First-principles data

compound & space group & case & theory & result & measured \\
\hline
Cs3AsTe3 & C2/c & (111) surface & r2SCAN+rVV10 & surface energy 0.25 J/m2 & - \\
orthorhombic K2FeGeO4 & C222_1 & - & r2SCAN+U & formation energy -1.86 eV/atom & - \\
monoclinic FeAsS & P2_1/c & - & r2SCAN+rVV10 & bulk modulus 157 GPa & bulk modulus 123 GPa (powder, synchrotron X-ray diffraction in a diamond anvil cell to 28.2 GPa) \\
tetragonal SrCu2Ge2(112) surface & I4/mmm & - & r2SCAN+rVV10 & work function 4.03 eV & - \\